Computed values

- GaAlAsSb (space group Pm, No. 6): PET-OMat-S+D3(BJ) (machine-learned potential) compression modulus 58 GPa
- SiC (space group Imm2, No. 44), N(C) center, -3% equibiaxial strain parallel to (110), N doping level 12.5%: DFT-PBEsol unit cell dimension a 2.990 angstrom, b 3.107 angstrom, c 4.228 angstrom, average nearest-neighbor distance at the 4-coordinate dopant site 1.891 angstrom, lattice volume change on a per-atom basis -0.215 %
- ScInN2 (space group R-3m, No. 166), v(N)^{×} center (next to 6 In), 32-site supercell, all Δμ = 0 relative to the elemental phases: DFT-PBEsol (remark: doubtful) formation energy E_f 1.57 eV
- A-La2O3, F(O) center (4-fold site), 1 of 18 replaced: SevenNet-0+D3(BJ) (machine-learned potential) substitution energy E_sub -0.18 eV
- ZrS2 (space group P63mc), sheet, 3 layers: PBE+D3(BJ) (remark: doubtful) ionization energy 6.30 eV; vs experiment: ZrS2 (P-3m1): ionisation energy = 6.9 eV (single crystal, (001) face, photoemission threshold)
- CsRb6Na5O12 (space group Pmm2, No. 25): MACE-MPA-0 (machine-learned potential) (remark: doubtful: the cell and its end members may not have kept one structure) CsRbO2–RbNaO2 mixing energy (Pmmn endmembers as reference) 20.78 meV atom⁻¹
- zinc-blende GaSb, v(Sb)^{×} center, supercell of 32 atoms, under antimony-rich conditions: r²SCAN+D4+SOC (remark: doubtful: it includes the strain energy of another functional's geometry) formation energy E_f 3.58 eV
- SiS2 (space group P42/nmc, No. 137), two-dimensional crystal, 2 layers thick: DFT (LDA) conduction band minimum below the vacuum level 4.29 eV